2H-WS2 in P63/mmc (at 2 GPa) was studied in PET-OMat-S+D3(BJ) (machine-learned potential), where its mean lattice thermal conductivity at 300 K equals 129.7 W/(m K), its lattice thermal conductivity across the c axis at 300 K equals 191.6 W/(m K), its lattice thermal conductivity along the c axis at 300 K equals 5.891 W/(m K) and its mean lattice thermal conductivity at 300 K with a single isotope of each element equals 182.8 W/(m K). When WS2 (P63/mmc) at ambient pressure is measured, the thermal conductivity is 53 W/(m K) (bilayer), the thermal conductivity is 124 W/(m K) (in the basal plane, 295 K) and the thermal conductivity is 2.9 W/(m K) (along c, 295 K, frequency-domain thermoreflectance).